First-principles data

Mn2(SO4)3 in P-1 by r²SCAN+U -> compression modulus 51 GPa
Ca2Co4GaP3 in Amm2 by r2SCAN -> compression modulus 89 GPa
Lu2FeGa6 in Fm-3m by PBE -> magnetic moment 0.0 μB/atom
L21 ScPd2Al by r2SCAN -> computed Eg 0.0 eV
NaBaFe2O6 in P4/mmm by r2SCAN -> magnetic moment 0.8 μB/atom
AmCmO3 in P3m1 by r2SCAN -> mean atomic volume 15 Å3/atom
NaYbO2 in R-3m by r2SCAN (remark: the magnetic order is undecided) -> magnetic moment 0.2 μB/atom [experimental value: saturation moment per atom = 0.34 μB (powder, in a saturating field, 0.47 K, high-field magnetization)]
CoO in P42/mnm by a test of r²SCAN+U+rVV10's magnetic order (no splitting calculated) -> mean altermagnetic spin-splitting energy calculated with the HSE06 hybrid functional 0.000 eV
ScMoF6 in P-6 by r2SCAN -> maximum magnetic moment on an individual atom 1.45 Bohr magnetons, saturation magnetic polarisation Js 0.00 T, energetic preference for ferromagnetism over the lowest-lying alternative ordering -145 meV per magnetic atom
KAgAu2S2 in P-3m1 by r2SCAN -> ρ_calc 6.20 g/cm³, formation energy with respect to competing phases 33 meV atom⁻¹, cohesion energy 3.23 eV per atom
CrV2AsSe2 in Cmcm by r2SCAN -> magnetic moment 0.0 μB/atom
BaPS3 in P21/c by PBE -> ΔEf -1.2 eV per atom
SrPd2ZnGa in I4mm by r2SCAN -> ρ_calc 7.25 g/cm³, cohesion energy 3.51 eV per atom, N(EF) 0.57 per eV per atom
Li3TeI in R3m by PBE -> computed min. direct gap 3.15 eV
ZrRuSi in P-62m by r2SCAN -> mean atomic volume 16 Å3/atom [experimental value: volume = 15.78 Å³/atom (diffraction)]
RbNi2Se2 in I4/mmm by r²SCAN+rVV10 -> maximum magnetic moment on an individual atom 0.97 Bohr magnetons, saturation magnetic polarisation Js 0.27 T, magnitude of the spin polarisation of the Fermi-level density of states 37 %, energetic preference for ferromagnetism over the lowest-lying alternative ordering 6 meV per magnetic atom